Simulation summary

PtAu2Se4 (No. 10) was studied in r²SCAN+D4, where its ρ_calc equals 8.62 g cm⁻³, its energy relative to competing phases equals 42 meV atom⁻¹ and its total DOS at the Fermi energy equals 0.05 per eV per atom.
KTlBr4 (No. 107) was studied in r²SCAN+rVV10, where its formation energy from the elements equals -0.98 eV per atom.
MnSc14HfO24 (P-1) was studied in PBE0 (remark: the magnetic order is undecided), where its maximum atomic magnetic moment μ_max equals 4.27 Bohr magnetons, its saturation magnetisation μ_0M_s equals 0.12 T and its ferromagnetic stabilization energy relative to the lowest competing magnetic order equals 0.0 meV per magnetic atom.
Pt15Zn13Al4 (No. 99) was studied in r²SCAN, where its shear modulus G equals 66 GPa and its E-modulus equals 177 GPa.
Pd6Ge5Sb (P21/m) was studied in r²SCAN, where its shear modulus G equals 43 GPa and its E-modulus equals 116 GPa.
Within PBEsol ΔSCF, scaled to measurement, SrCa2Al2N4 (Cc) is found to have an est. first 4f-to-5d transition energy of Ce(III) in absorption of 1.95 eV.
Within r²SCAN+U, MnFe2GaO6 (No. 2) is found to have a net magnetic moment μ of 0.00 Bohr magnetons per atom.
GeSi17C18(010) surface (No. 6) (against: water) was studied in r²SCAN+rVV10, where its depth of the valence band maximum below the vacuum level in semilocal DFT equals 5.94 eV and its CBM depth below vacuum (semi-local functional) equals 3.47 eV.
Within HSE06, pyrochlore calcium pyroantimonate is found to have a static dielectric constant ε_0 of 11.8.
strontium germanate (No. 2) was studied in r²SCAN, where its compression modulus equals 80 GPa. In the lab, SrGeO3 (Pm-3m) shows a bulk modulus of 203 GPa (powder, synchrotron X-ray diffraction at 22-55 GPa).
Within r²SCAN, CrFe3Co4 (No. 166) is found to have a formation energy from the elements of -0.10 eV per atom.
Within r²SCAN+rVV10, HoErReB6 (No. 55) (remark: 4f moments left out) is found to have a net magnetic moment μ of 0.00 Bohr magnetons per atom.